Computed values

Compound	Symmetry	Case	Method	Remark	Result	expt.
skippenite (Bi2Se2Te)	R-3m	-	DFT-LDA	-	compression modulus 46 GPa	-
AgNaIn2Te4	I-42m	using the AgCuIn2Te4 cell parameters	r2SCAN meta-GGA	-	median optical transition energy E_med 4.473 eV	-
Mg2GaAl3O8	R3m	-	evGW0@r²SCAN	-	computed lowest direct band-gap energy E_dir 6.862 eV	-
SrBiCuS2Se	Cmcm	using the SrYCuS2Se cell parameters	AK13	-	computed lowest direct band-gap energy E_dir 1.999 eV	-
Mo2CrRuN4	P3m1	P3m1 chemical order, 9% hetero-pairs	PET-OMat-S (machine-learned potential)	-	relative energy taking the P-3m1 atomic ordering with 18% unlike-species pairs as zero 75.51 meV atom⁻¹	-
MgZrSe2	P6_3/mmc	-	DFT (PBEsol)	-	G_H 53.11 GPa; Young's modulus (Voigt–Reuss–Hill average) 133.2 GPa; elastic modulus C11 144.2 GPa; elastic modulus C12 48.81 GPa; elastic modulus C13 65.95 GPa	-
La2GeI2	R-3m	P = 4 GPa	HSE06 hybrid DFT	-	computed band gap 0.49 eV	-
Ta4Os2NiPdSn4	I-4	ε_biax = +3% in the (001) plane	HSE06 hybrid DFT	-	computed band gap 0.73 eV	-
PrSeCl	P4/nmm	-	DFT (PBEsol)	without LO-TO splitting	highest Γ-point phonon frequency 276 cm^-1	-
NaHg	Cmcm	-	DFT (PBEsol)	-	volume per atom 24.7 Å^3/atom	volume = 25.26 Å³/atom (diffraction)
chalcopyrite silver aluminium diselenide	I-42d	uniaxial strain ∥ [001]: +1%, transverse dimensions constant	DFT (PBEsol)	-	median optical transition energy E_med 4.870 eV; energy relative to the unstrained structure 0.511 meV atom⁻¹; uniaxial stress (tension positive) 0.720 GPa	-
PdAgBr6	C2/m	ε_biax = +0.5% in the (001) plane	r²SCAN+D3(BJ)	-	volume per atom 28.7 Å^3/atom	-
LaNiO2	P4/mmm	+2.4% strain applied along the [001] axis	optPBE-vdW	doubtful	energy relative to the unstrained structure 4.856 meV atom⁻¹; uniaxial stress (tension positive) 5.053 GPa	-
CuSn2Sb3	Cc	P = 1 GPa	DFT (PBEsol)	-	volume per atom 30.6 Å^3/atom	-
Sc3InAl2N6	Amm2	-2.4% strain applied along the [010] axis	PET-OMAD-S (machine-learned potential)	-	volume per atom 10.4 Å^3/atom	-
Bi2AsS2	C2/m	-	LAK	-	volume per atom 28.7 Å^3/atom	-